Simulation summary

Mo3Ta2C2N3 in P-6m2, hexagonal
functional: HSE06
computed band gap: 0.00 eV

Ni2PtSc3 in P4/mmm, tetragonal
functional: vdW-DF
energy of formation: -0.78 eV per atom

Li3PS4 in I-42m, tetragonal, with the lattice vectors of Li3PSe4
functional: r2SCAN+D3(BJ)
static permittivity: 10.5

Al3Ru in Pm-3n, cubic
functional: optB88-vdW
density of states within about 0.2 eV of the Fermi level: 0.370 states/eV per atom

beta-MoZnO4, +3% uniaxial strain parallel to [001]
functional: r2SCAN
lowest optical phonon at the zone centre (negative if imaginary): 82.10 cm⁻¹

AlPd2Mg2 in Immm, orthorhombic
functional: MACE-MPA-0 (machine-learned potential)
energy of formation: -0.66 eV per atom

Rh3BaB2 in P6/mmm, hexagonal
functional: r2SCAN
density of states within about 0.2 eV of the Fermi level: 0.295 states/eV per atom
Drude plasma energy (mean over directions): 3.679 eV
Drude plasma energy (in the basal plane): 3.177 eV
Drude plasma energy (along c): 4.518 eV
resistivity times mean free path, ρλ (mean over directions): 20.10 10⁻¹⁶ Ω m²
resistivity times mean free path, ρλ (in the basal plane): 26.47 10⁻¹⁶ Ω m²

ZnPd2Al4 in Cmmm
functional: PET-OMat-S (machine-learned potential)
volume: 15.9 Å³ per atom

Al2InLi3Se6 in I-4, tetragonal
functional: mBEEF
remark: doubtful: it includes the strain energy of another functional's geometry
energy of formation: -1.17 eV per atom

Bi3GaHf2 in P-4m2, tetragonal, (001)-plane biaxial strain: -4.5%
functional: HSE06
computed band gap: 0.00 eV

AlInScN3 in P3m1, trigonal
functional: PBEsol
remark: without LO-TO splitting
top optical phonon: 664 cm⁻¹

Ga2In2AsSbP2 in Pm, monoclinic, under 2 GPa
functional: HSE06
computed band gap: 0.78 eV

ScSr2SbO6 in I4/m, tetragonal
functional: r2SCAN+D3(BJ)
energy of formation: -3.03 eV per atom

Mg2Cd2SeTe3 in R3m, rhombohedral
functional: PBEsol
energy of formation: -0.67 eV per atom

Rb2KAu3Bi2 in R-3m
functional: PBEsol
energy of formation: -0.30 eV per atom

Nb2AlC in R-3m
functional: HSE06
remark: without LO-TO splitting
top optical phonon: 674 cm⁻¹

ScCuIn in P63/mmc
functional: HSE06
energy of formation: -0.40 eV per atom

MoW2Mn6Pt3 in C2/m
functional: PBEsol
bulk modulus: 280 GPa

Ti3N in P6322
functional: HSE06
lowest optical phonon at the zone centre (negative if imaginary): 150.8 cm⁻¹

NiAs-type NbS
functional: r2SCAN
density of states within about 0.2 eV of the Fermi level: 0.651 states/eV per atom
mean Fermi velocity: 5.575 10⁵ m/s

Cs2Ag2TiSe4 in C222
functional: r2SCAN
hole mass (harmonic mean over directions): 0.761 m_e

SnV2 in I4/mmm, tetragonal, under 9 GPa
functional: MACE-MPA-0 (machine-learned potential)
lowest optical phonon at the zone centre (negative if imaginary): 181.1 cm⁻¹

Mg2CdZnS4 in Amm2
functional: HSE06
computed smallest direct gap: 3.339 eV

fcc Ir, (111)-plane biaxial strain: +0.8%
functional: MEAM (force field)
volume: 14.3 Å³ per atom
experimental value: unstrained Ir (Fm-3m): volume 14.15 Å³/atom (diffraction)